With r2SCAN meta-GGA, we obtain for Y4PSb3 (Cmmm) an incompressibility of 69 GPa.
Calculations on OsLi2Cl6 (R-3) with rVV10 yield an incompressibility of 22 GPa.
Calculations on InZr4C2S (P-6m2) with mBEEF yield a N(E) within ~0.2 eV of EF of 0.221 states/eV per atom.
With PET-OMAD-S (machine-learned potential), we obtain for Ag2BeBr4 (I-42m) a formation energy of -0.7 eV atom⁻¹.
Calculations on NbTiZrN3 (P312) with r2SCAN meta-GGA yield a room-temperature resistivity of 50 μΩ cm.
Calculations on Cu2Ni (I4/mmm) (uniaxial strain ε = -0.8% along [110]) with GGA-PBEsol yield a lowest Γ-point phonon frequency excluding acoustic modes (imaginary reported as negative) of 161.8 cm⁻¹.
In the lab, CuNaAsO4 (P21/c) shows a volume of 12.06 Å³/atom (293 K, diffraction). With GGA-PBEsol, we obtain for CuNaAsO4 (I-4) a mean atomic volume of 14 Å^3/atom.
With HSE06 hybrid DFT, we obtain for Cu3Au-type TiPt3 (remark: without LO-TO splitting) a top zone-centre optical mode of 174 cm⁻¹.
With r2SCAN meta-GGA, we obtain for rutile tin dioxide (P42/mnm) (+3% isotropic strain within the (100) plane) a lowest Γ-point phonon frequency excluding acoustic modes (imaginary reported as negative) of 140.2 cm⁻¹.
With r2SCAN meta-GGA, we obtain for MgCr2SnO6 (R3) a ρ of 5.468 g cm⁻³, a mean nearest-neighbour distance of 1.989 Å, a lattice constant a of 5.123 Å, a c-axis length of 13.75 Å and a mean Mg-site bond distance (CN = 6) of 2.098 Å.
With DFT-LDA, we obtain for Pt5AgTa2 (P4/mmm) (remark: doubtful: it includes the strain energy of another functional's geometry) a formation energy of -0.6 eV atom⁻¹.
In experiments on unstrained SnSe2 (CdI2 type (C6), P-3m1), the smallest direct gap is 1.62 eV (direct transition, optical absorption). With HSE06+D3(BJ), we obtain for 1T-tin diselenide (P-3m1) (uniaxial strain ε = +0.75% along [1-100]) a computed minimum vertical band gap of 1.851 eV.
Calculations on MoCl6 (P-31m) (at 1.5 GPa) with rVV10 yield a mean atomic volume of 23 Å^3/atom.
Calculations on Ni3Zr5 (P4/mmm) with r2SCAN meta-GGA yield a mean atomic volume of 18 Å^3/atom.
With N12, we obtain for Cu2ZnSiS4 (Pc) a formation energy of -0.5 eV atom⁻¹.
Calculations on Mo6As5P (P-62m) with GGA-PBEsol yield an isotropic aggregate VP of 6.464 km s⁻¹, a transverse wave speed cT in a polycrystalline solid of 3.681 km s⁻¹ and a θD from the mean sound velocity of 488.4 K.